orthorhombic Gd3PbVO8 (Cmcm)
functional: PBE+U
volume: 15.1 Å³/atom

Cd2MgWO6 (I4/m)
functional: DFT (r2SCAN)
volume: 11.5 Å³/atom

rhombohedral ordered Mg0.8Zn0.2O (R-3m), -1.5% biaxial strain in the (10-10) plane
functional: DFT (PBE)
volume: 9.5 Å³/atom

tetragonal La2TiScO6 (P4/mmm)
functional: MACE-MPA-0 (machine-learned potential)
volume: 12.9 Å³/atom

Ru2B3 (P63/mmc), +1% biaxial strain in the (0001) plane
functional: PET-MAD-S 1.6 (machine-learned potential)
volume: 9.5 Å³/atom
lab value: unstrained Ru2B3 (P63/mmc): volume 9.36 Å³/atom (diffraction)

Cu2As2S3TeSe2 (Cm)
functional: DFT (PBE)
volume: 25.9 Å³/atom

rhombohedral ordered Sn0.25Si0.25Ge0.5 (R3m), -0.8% uniaxial strain along [0001]
functional: DFT (PBE)
volume: 25.7 Å³/atom

tetragonal ZnPb3 (I4/mmm)
functional: MACE-MPA-0 (machine-learned potential)
volume: 28.6 Å³/atom

ScBN2 (Pna21), at 5 GPa
functional: DFT (r2SCAN)
volume: 8.9 Å³/atom

orthorhombic carbon dioxide (Ima2)
functional: MACE-MPA-0 (machine-learned potential)
volume: 9.6 Å³/atom
lab value: CO2 (Pa-3): volume 14.82 Å³/atom (150 K, diffraction)

orthorhombic AuNiSe2 (Amm2), at 4.5 GPa
functional: DFT (PBE)
volume: 20.5 Å³/atom

Ga2AlN3 (P3m1), at 6 GPa
functional: PET-OMat-S (machine-learned potential)
volume: 11.0 Å³/atom

tetragonal Ca2CoAg (P4/mmm)
functional: revPBE
volume: 23.6 Å³/atom

tetragonal thorium dioxide (I41/amd)
functional: DFT (r2SCAN)
volume: 19.8 Å³/atom
lab value: ThO2 (Fm-3m): volume 14.57 Å³/atom (diffraction)

CdHgS2 (P3m1), -1% uniaxial strain along [11-20]
functional: PET-OMat-S (machine-learned potential)
volume: 26.5 Å³/atom

titanium dioxide-B, -1.2% biaxial strain in the (010) plane
functional: GFN1-xTB (tight binding)
volume: 10.4 Å³/atom
lab value: unstrained TiO2 (P42/mnm): volume 10.41 Å³/atom (diffraction)

HfN (P63/mmc)
functional: DFT (PBEsol)
volume: 11.8 Å³/atom
lab value: HfN (Fm-3m): volume 11.53 Å³/atom (diffraction)

Co3NiSi4 (R3)
functional: CHGNet 0.3.0 (machine-learned potential)
volume: 11.0 Å³/atom

rhombohedral ordered Si0.5Sn0.5 (R3m), -1.5% biaxial strain in the (0001) plane
functional: PET-OMat-S (machine-learned potential)
volume: 27.2 Å³/atom

monoclinic LiVMo2O8 (C2/c)
functional: PBE+U
volume: 11.2 Å³/atom

monoclinic CoAg2Cu (P2/m), -1.6% biaxial strain in the (010) plane
functional: DFT (PBEsol)
volume: 13.7 Å³/atom

V4Zn5 (I4/mmm), -1.6% biaxial strain in the (001) plane
functional: MACE-MPA-0 (machine-learned potential)
volume: 13.8 Å³/atom
lab value: unstrained V4Zn5 (I4/mmm): volume 14.22 Å³/atom (diffraction)

monoclinic CoNi3Si4 (Pm)
functional: DFT (PBEsol)
volume: 11.7 Å³/atom

tetragonal ordered W0.6Mo0.4 (I4/mmm)
functional: LAK
volume: 16.2 Å³/atom

monoclinic ordered Mg0.25Zn0.75O (Cm)
functional: DFT (PBEsol)
volume: 11.8 Å³/atom

tetragonal Ni2RuCuAl2 (P-4m2), at 20 GPa
functional: DFT (PBEsol)
volume: 13.2 Å³/atom

monoclinic Rb6Fe2O5 (Cm)
functional: PBE+U
volume: 23.8 Å³/atom

orthorhombic ordered Zr0.5Ti0.5Si2 (Amm2), at 12 GPa
functional: DFT (PBEsol)
volume: 14.0 Å³/atom

monoclinic InGa2Al2As5 (Cm), +2% biaxial strain in the (001) plane
functional: DFT (PBE)
volume: 25.3 Å³/atom

trigonal Cd3MnAs2I2 (P3m1), spins alternating (10-10) planes
functional: DFT (PBEsol)
volume: 31.8 Å³/atom

orthorhombic ordered PtGe0.5Si0.5 (Pmn21), +1% biaxial strain in the (010) plane
functional: DFT (PBEsol)
volume: 15.7 Å³/atom

Pb4Si3C (P3m1)
functional: DFT (PBE)
volume: 28.0 Å³/atom